{"formula": "Li₃Sc₂", "sg": "I4/mmm", "xc": "r²SCAN, from the Fermi surface", "average plasma frequency [eV]": 2.72}
{"formula": "monoclinic Y₂O₃", "xc": "r2SCAN meta-GGA", "crystallographic density D_x [g/cm³]": 5.45, "formation energy ΔE_cp relative to the most competing phases [meV per atom]": 34, "cohesive energy E_c [eV/atom]": 7.19, "measured": "density 5.43 g/cm³ (monoclinic); Y2O3 (Ia-3): cohesive energy 6.92 eV per atom"}
{"formula": "Ca₃IrSi₃", "sg": "Cmcm", "xc": "anisotropic Eliashberg theory in r²SCAN", "anisotropic Migdal–Eliashberg critical temperature T_c calculated with r²SCAN [K]": 0.1}
{"formula": "CoTi₂Se₄", "sg": "C2/m", "xc": "r2SCAN meta-GGA", "maximum on-site magnetic moment [μB]": 1.84, "magnetic polarization J [T]": 0.00, "unsigned degree of spin polarisation at E_F [%]": 0.00, "energy of the lowest non-ferromagnetic order relative to the ferromagnetic state [meV per magnetic atom]": -8}
{"formula": "Y₂Ir₂Si", "sg": "C2/m", "xc": "r2SCAN meta-GGA", "magnetic moment [μ_B/atom]": 0.00}
{"formula": "Li3Sn4Se8", "sg": "R-3m", "case": "(10-11) surface", "xc": "r²SCAN+rVV10", "γ_surf [J m-2]": 0.39}
{"formula": "LiCu₂Au₈", "sg": "C2/m", "xc": "r2SCAN meta-GGA", "median-to-maximum ratio of the plasma frequencies along the three principal axes": 0.95, "solar absorptance of a flat surface [%]": 23, "plasmonic quality factor −ε_1/ε_2 at 1064 nm": 3.01, "reflectivity R(λ = 1064 nm) [%]": 92, "polarization-dependent reflectance difference (1064 nm) [points]": 4}
{"formula": "AgTa₃O₈", "sg": "P2₁/c", "xc": "DD-r²SCANH with spin-orbit coupling", "calculated band gap [eV]": 4.19}
{"formula": "Zn2Cr5(PO4)6", "sg": "P-1", "xc": "r²SCAN+rVV10", "calculated band gap [eV]": 0.38}
{"formula": "chalcopyrite BeSiAs2", "sg": "I-42d", "case": "(101) surface", "xc": "r²SCAN+rVV10", "γ_surf [J m-2]": 1.22}
{"formula": "D023-ZrGa3", "sg": "I4/mmm", "xc": "r2SCAN meta-GGA", "orientationally averaged coefficient of linear thermal expansion α_L at room temperature from fully quasiharmonic r²SCAN calculations [ppm/°C]": 14.7, "r²SCAN fraction of the positive part of CTE(300 K) compensated by modes with γ_i < 0 [%]": 0.00}
{"formula": "Ba₂NiWO₆", "sg": "Fm3̄m", "xc": "r²SCAN+U", "remark": "without LO-TO splitting", "highest phonon wavenumber at q = 0 (without LO–TO splitting) [cm^-1]": 814, "measured": "highest zone-centre phonon 816 cm⁻¹ (powder, Raman)"}